| crystal | space group | functional | remark | computed Eg [eV] | experiment |
|---|---|---|---|---|---|
| rhombohedral Ba₁₆MoGe₁₆Si₁₅ | R3 | HSE06 hybrid DFT | - | 0.6 | - |
| triclinic CaVP₂O₇ | P1̄ | r2SCAN+U | - | 3.3 | - |
| rhombohedral La₆WO₁₂ | R3̄ | HSE06 hybrid DFT | - | 4.6 | - |
| orthorhombic HoNiGa₂ | Cmcm | r2SCAN meta-GGA | 4f levels left out | 0.0 | - |
| cubic Zr₃Pd₃Sb₄ | I4̄3d | HSE06+D3 | - | 0.8 | - |
| Y6WO12 | R-3 | QSGW | - | 6.2 | - |
| orthorhombic barium digermanate | Cmce | HSEsol | - | 4.1 | - |
| WZn7Ge8As12P4 | P1 | HSE06 hybrid DFT | - | 0.5 | - |
| trigonal SrCd₂Cl₆ | P3̄1m | r2SCAN+rVV10 | - | 4.5 | - |
| triclinic Cd₈Zn₃IrTe₁₂ | P1 | r2SCAN+rVV10 | - | 0.6 | - |
| orthorhombic calcium diazide | Fddd | HSE06 hybrid DFT | - | 4.8 | - |
| NiSn15Te16 | R3m | HSE06 hybrid DFT | - | 0.0 | - |
| Li2SnTeO6 | Pnn2 | HSE06 hybrid DFT | - | 4.2 | band gap = 4.0 eV |
| orthorhombic Ba₃Hg₈Sn₃ | Immm | r2SCAN meta-GGA | - | 0.0 | - |
| rhombohedral tristrontium aluminate | R3̄ | HSE06 hybrid DFT | - | 4.9 | Sr3Al2O6 (Pa-3): band gap = 6.3 eV |
| tetragonal AgCuZnSiTe₄ | I4̄ | TASK | - | 0.9 | - |